First-principles data

Li1 Ni3 in #25 by HSE06 => calculated band gap 0.00 eV
Li1 Na1 O4 W1 in #82, at the lattice parameters of NaLiCrO$_4$ by HSE06 => calculated band gap 6.85 eV
MnFe3Ga4 in R3 by r2SCAN => calculated band gap 0.00 eV
ordered SnS$_{0.2}$SeTe$_{0.8}$ in #156 by LDA => calculated band gap 0.00 eV
C4H4N6O5 in P21/c by r2SCAN+D4 => calculated band gap 1.57 eV; vs expt.: optical gap 2.45 eV (295 K, optical absorption edge)
zinc-blende gallium nitride in #216, uniaxially strained by -1.6% along [110] by GW (G0W0 from PBEsol) => calculated band gap 2.88 eV; vs expt.: unstrained GaN (zincblende, F-43m): band gap 3.3 eV (extrapolated to 0 K)
NaFeAlH6 in P312, -1.5% biaxial strain in the (0001) plane by r2SCAN => calculated band gap 1.75 eV
Ag2 O2 Pd1 in #71, (010) in-plane biaxial strain of +2%, no out-of-plane cell relaxation by HSE06 => calculated band gap 1.08 eV
ZrO2 in P42/nmc, +2.25% shear strain between [001] and [110] by HSEsol => calculated band gap 5.66 eV; vs expt.: unstrained ZrO2 (tetragonal, P42/nmc): band gap 5.8 eV
ordered TaGa$_{0.75}$Al$_{0.25}$ in #25, uniaxially strained by +1.5% along [001] by HSE06 => calculated band gap 0.00 eV
Co1 Pt1 Ru5 Ta5 in #44, [010]–[001] shear strain: +2.25% by r2SCAN => calculated band gap 0.00 eV
ordered Cd$_{0.6}$Hg$_{0.4}$Se in #44 by vdW-DF-cx => calculated band gap 0.00 eV
Ge1 Mg1 Se3 Zn1 in #156 by MS2 => calculated band gap 0.20 eV
CaPd4O8 in R-3m by HSE06 => calculated band gap 0.00 eV
C$_7$H$_7$NO$_3$Te in #2 by B3PW91 => calculated band gap 2.99 eV
PdSe$_2$ (palladium diselenide) in #205, [110]–[001] shear strain: +3.6% by HSE06 => calculated band gap 0.00 eV; vs expt.: unstrained PdSe2 (layered pentagonal, Pbca): band gap 0.49 eV (300 K, photoconductor spectral response)
BaReF6 in R-3m by HSE06 => calculated band gap 4.06 eV
Al6AsN5 in P31m by PBEsol0 => calculated band gap 4.74 eV
Co2 Mn1 Ti8 W1 in #12, [100]–[010] shear strain: +4.5% by BEEF-vdW => calculated band gap 0.00 eV
Ga6 Mn1 Ni5 in #71, (001)-plane biaxial strain: +1% by HSE06 (remark: not the ground state; doubtful: it relaxed to a cell whose proportions differ from the given one's by over 8%) => calculated band gap 0.00 eV
SnTiPtSe6 in P-31m by N12-SX => calculated band gap 0.00 eV
MnMoO$_4$ (manganese molybdate) in #15, at the lattice parameters of CuMoO$_4$ by PBEsol+DMFT => calculated band gap 2.00 eV
chalcopyrite CdSnP2 in I-42d, +1% biaxial strain in the (100) plane by B3PW91 => calculated band gap 1.44 eV; vs expt.: unstrained CdSnP2 (chalcopyrite, I-42d): band gap 1.17 eV
ordered Ga$_{0.5}$Al$_{1.5}$NP in #156, (11$\bar{2}$0)-plane biaxial strain: -1.5% by OFR2 => calculated band gap 0.00 eV